Calculated properties

* BeHg2Te3 (P3m1), arsenic at the tellurium position (As(Te)) (site 4 of 6), 1 out of 24: r²SCAN lattice constant a 4.404 Å, lattice constant c 21.97 Å, mean distance from the doped site to its nearest neighbour 2.208 Å, change in volume per atom -1.199 %
* Co2Al2Ge (P-3m1): PBEsol lattice constant a 3.938 Å, lattice constant c 4.906 Å
* MgCd2S3 (Cm): r²SCAN lattice constant a 15.13 Å, lattice constant b 4.117 Å, lattice constant c 9.764 Å
* Zr4ZnGa (P4/mcc): r²SCAN lattice constant a 6.822 Å, lattice constant c 5.213 Å, density 6.843 g/cm³, mean distance to the nearest neighbour 2.797 Å, shortest distance between two atoms 2.607 Å
* LaSnBi2 (P4/mmm): r²SCAN lattice constant a 5.045 Å, lattice constant c 4.759 Å
* Ge2Si3C3 (Pm), Al substituting for C (site 1 of 3), 1 in 12: r²SCAN lattice constant a 4.877 Å, lattice constant b 3.266 Å, lattice constant c 6.898 Å, mean distance from the doped site to its nearest neighbour 1.943 Å, change in volume per atom 5.449 %
* Rb2NiSb2, (100) film, thickness ≈ 7 Å, indices referred to the ordered cell: PBEsol lattice constant a 6.293 Å, lattice constant b 14.27 Å, mean distance to the nearest neighbour 2.861 Å, height between the outermost atoms 5.390 Å
* Sc4PtCu2Al (R-3m): r²SCAN lattice constant a 4.640 Å, lattice constant c 22.93 Å, density 6.164 g/cm³, mean distance to the nearest neighbour 2.775 Å, shortest distance between two atoms 2.731 Å
* βII-Li2MnSiO4, copper at the manganese position (Cu(Mn)), 1 out of 4: r²SCAN lattice constant a 6.282 Å, lattice constant b 5.301 Å, lattice constant c 4.949 Å, mean distance from the doped site to its 4 nearest neighbours 1.992 Å, change in volume per atom -1.203 %
* Cd3Zn3STe5 (P1), aluminum at the zinc position (Al(Zn)) (site 1 of 3), 1 out of 6: r²SCAN lattice constant a 4.433 Å, lattice constant b 7.208 Å, lattice constant c 11.62 Å, mean distance from the doped site to its 4 nearest neighbours 2.664 Å, change in volume per atom 1.232 %
* CdGeP2 chalcopyrite, hafnium at the cadmium position (Hf(Cd)), 1 out of 16: HSE06 lattice constant a 5.762 Å, lattice constant c 10.86 Å, mean distance from the doped site to its 4 nearest neighbours 2.524 Å, change in volume per atom 0.181 %
* Ba2CuGeSi2 (Fmmm): r²SCAN lattice constant a 8.429 Å, lattice constant b 10.04 Å, lattice constant c 14.59 Å
* BaMg2SbBi (P3m1), tellurium at the antimony position (Te(Sb)), 1 out of 9: r²SCAN lattice constant a 4.841 Å, lattice constant c 8.231 Å, mean distance from the doped site to its 4 nearest neighbours 3.019 Å, change in volume per atom -0.038 %
* A15 Mo3Si (Pm-3n), aluminum at the molybdenum position (Al(Mo)), 1 out of 24: r²SCAN lattice constant a 4.883 Å, mean distance from the doped site to its 14 nearest neighbours 2.828 Å, change in volume per atom -0.086 %
* layered hexagonal MgMoN2, silver at the molybdenum position (Ag(Mo)), 1 out of 8: r²SCAN lattice constant a 2.945 Å, lattice constant c 10.52 Å, mean distance from the doped site to its 6 nearest neighbours 2.258 Å, change in volume per atom 2.370 %
* SrScPd2Al (I-4m2): r²SCAN lattice constant a 4.293 Å, lattice constant c 11.80 Å
* Ge3SiO8 (C2): r²SCAN lattice constant a 7.052 Å, lattice constant b 7.040 Å, lattice constant c 7.021 Å
* FePdP (P4/nmm), arsenic at the phosphorus position (As(P)), 1 out of 8: PBEsol lattice constant a 3.599 Å, lattice constant c 5.789 Å, mean distance from the doped site to its 5 nearest neighbours 2.306 Å, change in volume per atom 1.324 %
* monoclinic AlNbO4, manganese at the niobium position (Mn(Nb)), 1 out of 6: HSE06 lattice constant a 12.03 Å, lattice constant b 3.746 Å, lattice constant c 6.424 Å, mean distance from the doped site to its 6 nearest neighbours 1.893 Å, change in volume per atom -1.503 %
* InBiS2, (100) film, thickness ≈ 12 Å, indices referred to the ordered cell: PBEsol lattice constant a 3.729 Å, lattice constant b 8.675 Å, mean distance to the nearest neighbour 2.589 Å, height between the outermost atoms 10.88 Å
* Sr2RhAuN (P4/mmm), carbon at the nitrogen position (C(N)), 1 out of 6: r²SCAN lattice constant a 5.388 Å, lattice constant c 3.800 Å, mean distance from the doped site to its 2 nearest neighbours 1.869 Å, change in volume per atom 0.809 %
* SrFeCr2O8 (P-3): r²SCAN lattice constant a 5.404 Å, lattice constant c 6.754 Å
* BaSi7P10 (P1): r²SCAN lattice constant a 6.211 Å, lattice constant b 8.148 Å, lattice constant c 8.196 Å [experimental value: a = 6.154, b = 8.042, c = 8.14 Å (single crystal, single-crystal X-ray diffraction, on the paper's own axes)]
* Ru2Al3 (I4/mmm), molybdenum at the ruthenium position (Mo(Ru)), 1 out of 10: r²SCAN lattice constant a 3.094 Å, lattice constant c 14.34 Å, mean distance from the doped site to its 14 nearest neighbours 2.830 Å, change in volume per atom 1.572 %